Computed values

Calculations on the (110) surface of B$_2$CS (I$\bar{4}$2d) (slab thickness = 5.8 Å) with r2SCAN yield a VBM depth below vacuum of 5.39 eV.

Calculations on Ta$_2$MoRh$_9$ (P4/mmm) with PBEsol yield a density of states within about 0.4 eV of the Fermi energy of 0.626 states/eV per atom.

With SevenNet-0 (machine-learned potential), we obtain for a neutral Br monovacancy in RbBrCl$_2$ (P6$_3$/mmc) (32 atoms per supercell, pure elements as reference) a formation energy of 0.41 eV.

Calculations on NaScPb$_2$O$_6$ (R3) with r2SCAN+rVV10 yield a calculated maximum bandgap in the neighbourhood of the Fermi energy of 1.281 eV and a calculated energy gap between occupied and unoccupied states of 1.281 eV.

With PBEsol, we obtain for a Hg substitutional on Ag (3-fold site) in Ca$_2$RuAg$_3$O$_6$ (C2/m) (substitution level 1/9) (remark: not the ground state) a density of states within about 0.4 eV of the Fermi energy of 0.225 states/eV per atom, a DOS spin polarization near E$_F$ of 0.01 %, a net spin magnetisation per cell of 7.986 μB and a largest local magnetic moment (spin contribution) of 1.541 μB.

With PET-OMat-S (machine-learned potential), we obtain for the neutral H interstitial in Ag$_9$Cu$_3$Sn$_4$ (Pm) (32 atoms per supercell, pure elements as reference) a formation energy of 0.59 eV.

With TASK, we obtain for a Cu substitutional on Si in zinc blende SiGe (F$\bar{4}$3m) (substitution level 1/27) (remark: doubtful) a net spin magnetisation per cell of 0.250 μB and a largest local magnetic moment (spin contribution) of 0.032 μB.

With rVV10, we obtain for substitutional Bi in aluminium (I4/mmm) (substitution level 1/36) a substitutional energy of 1.87 eV.

Calculations on a neutral native Sn interstitial in La$_8$Sn$_5$P (I$\bar{4}$) (28 atoms per supercell, pure elements as reference) with r2SCAN yield a formation energy of 1.05 eV.

Calculations on Ti4Al7Ge (C2) (far pair) with MS2 yield a density of states within about 0.4 eV of the Fermi energy of 0.477 states/eV per atom.

With r2SCAN+SOC, we obtain for a neutral Si interstitial in Mg2LaSi2 (P4/mmm) (40-atom cell) a density of states within about 0.4 eV of the Fermi energy of 0.316 states/eV per atom.

With HSE06, we obtain for a neutral Ir monovacancy in IrGe$_2$ (Fm$\bar{3}$m) (Ge-rich limit, 24-atom supercell) (remark: doubtful: it includes the strain energy of another functional's geometry) a formation energy of 1.40 eV.

With r2SCAN+D3(BJ), we obtain for Mg substituting for In in Ag4InBi (F-43m) (1 in 4) (remark: doubtful: it includes the strain energy of another functional's geometry) a substitutional energy of -0.26 eV.

Calculations on Mn substituting for Cr in CrTaC2 (R-3m) (14.3% Mn) with PBEsol yield a density of states within about 0.4 eV of the Fermi energy of 0.547 states/eV per atom, a DOS spin polarization near E$_F$ of 27.84 %, a net spin magnetisation per cell of 11.15 μB and a largest local magnetic moment (spin contribution) of 1.932 μB.

With r2SCAN+SOC, we obtain for Hf4C3S (P63/mmc) a density of states within about 0.4 eV of the Fermi energy of 0.265 states/eV per atom.

With vdW-DF-C09, we obtain for the (001) surface of CrCoP (Pnma) (slab thickness = 9.9 Å) (remark: doubtful: it includes the strain energy of another functional's geometry) a surface energy σ of 2.87 J/m².

With HSE06, we obtain for Ge$_6$C (R3m) a density of states within about 0.4 eV of the Fermi energy of 0.056 states/eV per atom.

Calculations on a P substitutional on S (4-fold site) in Sc$_3$S$_4$ (Cmmm) (dopant: P, 6.25%) with BEEF-vdW yield a density of states within about 0.4 eV of the Fermi energy of 0.264 states/eV per atom.

With PBEsol, we obtain for the (100) surface of SnZn$_2$Sb$_2$ (I4cm) (slab thickness = 8.3 Å) a surface energy σ of 0.45 J/m².

With HISS, we obtain for Mn4YSi2(100) (#65) (9.6 Å film) a density of states within about 0.2 eV of the Fermi energy of 0.275 states/eV per atom.

Calculations on an Al substitutional on Ga in Ca$_2$Pt$_2$Ga (P$\bar{1}$) (substitution level 1/6) with r2SCAN yield a lattice constant a of 5.669 Å, a lattice constant b of 5.670 Å, a unit-cell edge length c of 7.772 Å, an average distance from the dopant site to its 4 nearest neighbors of 2.505 Å and a change in average atomic volume of 0.184 %.

With HISS, we obtain for the (010) surface of W$_3$Mo$_2$Ni (Amm2) (slab thickness = 8.1 Å) a density of states within about 0.2 eV of the Fermi energy of 0.502 states/eV per atom.

Calculations on a neutral Pd-on-Sr antisite defect in SrPd$_3$P (C2/m) (calculated in a cell of 30 atoms) with PBEsol yield a density of states within about 0.4 eV of the Fermi energy of 0.493 states/eV per atom.

With HSE06, we obtain for the (10$\bar{1}$0) surface of Mg$_6$ZnIn$_2$ (P$\bar{6}$2m) (slab thickness = 21.0 Å) a vacuum work function of 3.87 eV.

With PET-OMat-S (machine-learned potential), we obtain for the neutral H interstitial in Ta$_4$VCrC$_4$ (R$\bar{3}$m) (40 atoms per supercell, pure elements as reference) a formation energy of 0.00 eV.

With HSE06, we obtain for a neutral Se-on-Pb antisite defect (next to 5 S and 1 Se) in Pb$_2$SSe (P4/nmm) (calculated in a cell of 32 atoms) a calculated maximum bandgap in the neighbourhood of the Fermi energy of 0.202 eV and a calculated energy gap between occupied and unoccupied states of 0.000 eV. Experimentally, undoped PbS0.5Se0.5 (alloy, Fm-3m) has a band gap of 0.33 eV (300 K).

With r2SCAN, we obtain for the (010) surface of InSb$_2$Se (P$\bar{1}$) (slab thickness = 14.0 Å) a calculated E$_g$ of 1.00 eV.

Calculations on a 2D slab of BeTlSbCl$_6$ (P3) (1L) with LDA yield an effective mass of electrons of 4.54 m_e.

Calculations on a B substitutional on O in A-site-ordered perovskite LaCr$_4$Cu$_3$O$_{12}$ (substitution level 1/24) with r2SCAN+rVV10 (remark: doubtful: it includes the strain energy of another functional's geometry) yield a substitutional energy of 5.67 eV.

With r2SCAN, we obtain for MnFe$_2$F$_8$ (I$\bar{4}$2m) (remark: not the ground state) an E$_{form}$ of -2.63 eV atom⁻¹.

With EAM (force field), we obtain for Fe$_3$Pt$_5$CoNi (Pm) an aggregate shear-wave velocity V$_S$ of 1.880 km/s and a Debye temperature from elastic wave velocities of 270.1 K.

Calculations on Ca3InO (Pm-3m) with LDA yield a density of states within about 0.4 eV of the Fermi energy of 0.571 states/eV per atom.